Simulation summary

At the r2SCAN level, YTaO4 [P-4m2] shows a mean atomic volume of 11.4 Å3/atom. Measurements on YTaO4 (P2/c) find a volume of 12.22 Å³/atom (diffraction).

At the PBEsol level, MgSO4 [No. 63] (biaxial ε_∥ = -0.5%, (001) plane) shows a strain energy of 0.479 meV atom⁻¹ and an average in-plane stress (tensile positive) of -1.014 GPa.

According to HSE06@PBE, a nanosheet of InS (-1.5% in-plane uniaxial strain perpendicular to the shortest lattice vector) has an E_vac − E_CBM of 4.39 eV.

According to PBEsol, Si2GeN4 [No. 1] (uniaxially strained by +1% along [010]) has a calculated VBM–CBM gap of 3.59 eV.

According to SevenNet-l3i5 (machine-learned potential), CsLaNb2O7 [No. 123] has a mean atomic volume of 16.4 Å3/atom. As measured, it has a volume of 15.49 Å³/atom (296 K, diffraction).

According to PBE+U, LaDyFe2O6 [No. 26] has a mean atomic volume of 12.0 Å3/atom.

According to PET-OMAD-S+D3(BJ) (machine-learned potential), ordered Si2.5Ge0.5C2 [No. 82] (biaxial ε_∥ = +0.5%, (001) plane) (remark: without LO-TO splitting) has a highest phonon wavenumber at q = 0 (without LO–TO splitting) of 775 1/cm.

According to r2SCAN, ordered Sn0.6Si0.4 [No. 8] (biaxial ε_∥ = -1%, (001) plane) has a lattice parameter along the a axis of 14.12 angstrom, a unit cell dimension b of 4.283 angstrom, a c-axis length of 10.58 angstrom, a crystallographic density D_x of 4.866 g/cm^3, a mean nearest-neighbor separation of 2.522 angstrom and a minimum distance from Sn to its nearest neighbors of 2.561 angstrom.